First-principles data

Rh2AgZn3 (space group P4/mmm), neutral Ag-on-Rh antisite, 24-atom cell by r2SCAN+SOC => D(E) averaged from about 0.4 eV below to about 0.4 eV above E$_{F}$ 0.267 states/eV per atom
Nb$_{3}$V$_{2}$C$_{2}$N$_{3}$ (space group P3m1), neutral N-site vacancy (v$_{\mathrm{N}}$) (next to 3 Nb and 3 V), 40-atom cell, from the pure elements by HSE06 (remark: doubtful: it includes the strain energy of another functional's geometry) => E$_{f}$ 3.2 eV
MgAl2Se4 (space group I-4), neutral Al-on-Mg antisite, 56-atom cell, from the pure elements by LDA (remark: doubtful: it includes the strain energy of another functional's geometry) => E$_{f}$ 2.3 eV
TiTaNb2N4 (space group P4mm), (110) surface, 4.3 Å film by PBEsol => D(E) averaged from about 0.2 eV below to about 0.2 eV above E$_{F}$ 0.670 states/eV per atom
AgInGeO$_{4}$(100) slab (space group I$\bar{4}$), 13.5 Å film by LDA => ionization energy 7.2 eV
TaNbMoRh (space group F$\bar{4}$3m), neutral antisite Rh on the Nb sublattice (Rh$_{\mathrm{Nb}}$), 32-atom cell, from the pure elements by PET-MAD-S 1.6 (machine-learned potential) => E$_{f}$ 0.2 eV
Ir$_{8}$Cu(100) slab (space group I4/mmm), 12.1 Å film by HISS => work function 4.6 eV
AgIn$_{4}$(001) slab (space group I4/m), 4.9 Å film by r2SCAN => surface energy 0.4 J/m²
Ru2CoNi3 (space group P3m1) by PBEsol => transverse wave speed c$_{T}$ in a polycrystalline solid 3.219 km/s, elastic-constant Debye temperature T$_{D}$ 473.2 K
Ta$_{5}$Mo$_{4}$ (space group P$\bar{3}$m1) by LDA => D(E) averaged from about 0.4 eV below to about 0.4 eV above E$_{F}$ 0.790 states/eV per atom
Cs3K2NaP3H3 (space group R3) by mTASK (remark: doubtful) => hole eff. mass (directional harmonic avg.) 3.295 m_0
ordered Ge$_{0.6}$Si$_{0.4}$ (space group C2/c), In-for-Ge substitution (In$_{\mathrm{Ge}}$) (site 1 of 3), 1 in 18 by LAK (remark: doubtful: it includes the strain energy of another functional's geometry) => ΔE$_{sub}$ 1.1 eV
Cu$_{7}$Al$_{3}$ (space group C2/m) by EAM (force field) => volume 12 Å³/atom
IrSnTe$_{4}$(010) slab (space group C2/m), 8.2 Å film by optB88-vdW => work function 4.8 eV
LaGa2Ge2 (space group P-3m1), (11-20) surface, 4.4 Å film by HSE06 => work function 3.8 eV
Ag$_{2}$BiSbF$_{8}$ (space group I4/mmm) by rMS-RPBEl (remark: doubtful) => hole eff. mass (directional harmonic avg.) 7.060 m_0
silver metasilicate (Ag$_{2}$SiO$_{3}$) (space group Pmmn) by r2SCAN => compression modulus 113 GPa
LaY$_{5}$Sb$_{4}$As$_{2}$ (space group P1) by PET-OMAD-S (machine-learned potential) => formation energy per atom -1.3 eV per atom
Co2HfSi2 (space group I4/mmm), Ge substituting for Co, 1 in 10 by HSE06 => ΔE$_{sub}$ 2.6 eV
ordered GaTe$_{0.5}$Se$_{0.5}$ (space group P6$_{3}$mc), two-dimensional crystal, 2 layers by HSE06+D3 => calculated E$_{gap}$ 1.7 eV [expt.: GaTe0.5Se0.5 (alloy, monoclinic, C2/m): band gap 1.8 eV (nanostructure, photoluminescence)]
Cs$_{4}$TlBi$_{3}$ (space group Pmm2), neutral F in an interstitial position (F$_{\mathrm{i}}$), 32-atom cell by HSE06 => D(E) averaged from about 0.4 eV below to about 0.4 eV above E$_{F}$ 0.313 states/eV per atom
ZrPdSi (space group P$\bar{6}$2m) by PBEsol => D(E) averaged from about 0.2 eV below to about 0.2 eV above E$_{F}$ 0.427 states/eV per atom, Hill-averaged shear modulus G$_{H}$ 82.66 GPa, E$_{Hill}$ 214.2 GPa, elastic modulus C$_{11}$ 264.3 GPa, elastic modulus C$_{12}$ 121.0 GPa, elastic modulus C$_{13}$ 136.9 GPa
Ca4PdPt3In2 (space group P1) by r2SCAN => D(E) averaged from about 0.4 eV below to about 0.4 eV above E$_{F}$ 0.358 states/eV per atom, Hill-averaged shear modulus G$_{H}$ 30.48 GPa, E$_{Hill}$ 80.36 GPa, energy relative to the composition-weighted average of Ca$_{2}$Pt$_{2}$In and Ca$_{2}$Pd$_{2}$In in their C2/c forms -2.010 meV per atom, Hill-averaged Poisson ratio 0.318, longitudinal sound velocity v$_{l}$ (polycrystalline) 3.800 km/s
La$_{2}$Ru$_{2}$Ga$_{2}$C (space group C2/m) by r2SCAN+SOC (remark: doubtful: it includes the strain energy of another functional's geometry) => formation energy per atom -0.6 eV per atom
AgCuSbS$_{4}$ (space group Imma) by v2-sregTM => D(E) averaged from about 0.4 eV below to about 0.4 eV above E$_{F}$ 0.392 states/eV per atom
Rh2NiAl (space group Fm-3m), (110) surface, 10.4 Å film by HSE06 => D(E) averaged from about 0.2 eV below to about 0.2 eV above E$_{F}$ 0.238 states/eV per atom, spin polarization ratio near the Fermi energy -18.15 %, maximum site-projected spin moment 1.362 μB
Sc2ZrCo3 (space group P4/mmm), (110) surface, 8.8 Å film by HSE06 => D(E) averaged from about 0.2 eV below to about 0.2 eV above E$_{F}$ 0.446 states/eV per atom, spin polarization ratio near the Fermi energy 11.52 %, maximum site-projected spin moment 1.693 μB
double perovskite Ba$_{2}$NiMoO$_{6}$ by r2SCAN+rVV10 => volume 13 Å³/atom [expt.: volume 13.03 Å³/atom (diffraction)]
Ba2SrCaP2O (space group Immm) by HSE06 => theoretical density 4.210 g/cc, average nearest-neighbor distance 2.744 angstrom, unit-cell edge length a 4.687 angstrom, b 4.833 angstrom, c-axis lattice parameter 16.72 angstrom, mean interatomic distance between strontium and its 2 nearest neighbouring atoms 2.417 angstrom
BaScAu (space group P4/nmm) by vdW-DF2 => D(E) averaged from about 0.4 eV below to about 0.4 eV above E$_{F}$ 1.266 states/eV per atom
ordered Cd$_{0.4}$Hg$_{0.6}$Te(100) slab (space group Imm2), 4.6 Å film by r2SCAN => EA 3.5 eV
TiRhPtAu (space group I$\bar{4}$m2) by HISS => D(E) averaged from about 0.4 eV below to about 0.4 eV above E$_{F}$ 0.328 states/eV per atom